First-principles data

KCuZrS3 (Cmcm)
functional: HSE
calculated least direct gap: 1.51 eV
calculated band gap with spin-orbit coupling: 1.49 eV
measured: optical gap = 1.4 eV (at an unstated temperature, by diffuse reflectance, on a powder), band gap = 1.4 eV (powder, diffuse reflectance)

Ca2RuGa3 (#194)
functional: r²SCAN
plasma frequency: 3.13 eV
rms Fermi velocity: 3.63 ×10⁵ m/s
resistivity times mean free path: 19.5 ×10⁻¹⁶ Ω m²
lowest plasma frequency: 3.05 eV
highest plasma frequency: 3.28 eV
resistivity times mean free path along best axis: 15.5 ×10⁻¹⁶ Ω m²

NpH3CPO5 (#2)
functional: r2SCAN+rVV10
mean Bader basin volume (Np): 14.5 Å³
mean Bader basin volume (H): 6.6 Å³
mean Bader basin volume (C): 13.3 Å³
mean Bader basin volume (P): 3.5 Å³
mean Bader basin volume (O): 17.0 Å³

PbCePa2O8 (#119)
functional: r²SCAN
energy above hull: 23 meV/atom
cohesive energy: 6.92 eV/atom
density: 9.48 g/cm³
formation energy with spin-orbit coupling: -3.380 eV/atom

Mg6GaSn (#123)
functional: r²SCAN
volume: 21.2 Å³ per atom

Nb3C2P (#194)
functional: r²SCAN
width of hyperbolic range: 0.00 eV
mean interband ε2 from 800 to 2500 nm: 53

InGa2F9 (#150)
functional: r²SCAN
mean electron effective mass: 0.53 electron masses

SrRuRh2Ga4 (#166)
functional: r²SCAN
elastic constant (C11): 221 GPa
elastic constant (C12): 92.2 GPa
elastic constant (C13): 49.4 GPa
elastic constant (C33): 133 GPa
elastic constant (C44): 51.5 GPa
elastic constant (C14): -21.2 GPa

Fr2Ag2ZrTe4 (C222)
functional: r2SCAN+rVV10 shifted to the HSE06 gap
refractive index at 589 nm (along a): 2.84
refractive index at 589 nm (along b): 2.77
refractive index at 589 nm (along c): 2.80

Hf5Fe4Ru (P4/mmm), 99Ru Mössbauer spectrum
functional: r²SCAN
isomer shift against Ru metal (Ru): -0.04 mm/s
quadrupole coupling (Ru): 0.07 mm/s
field gradient Vzz (Ru): 0.85 ×10²¹ V/m²
field gradient's asymmetry (Ru): 0.00

Tl4CrBr7 (C2/m)
functional: r2SCAN+U+rVV10
band centre from the Fermi level (filled shells, Br 4p): -2.05 eV

C3H8CoN2O6 (#19)
functional: r2SCAN+U+rVV10
largest spin moment within a sphere: 2.62 μB
mean spin splitting in the top 1 eV of filled states: 0.012 eV
mean spin splitting in the bottom 1 eV of empty states: 0.003 eV
best other order less best altermagnet: 1.0 meV per magnetic atom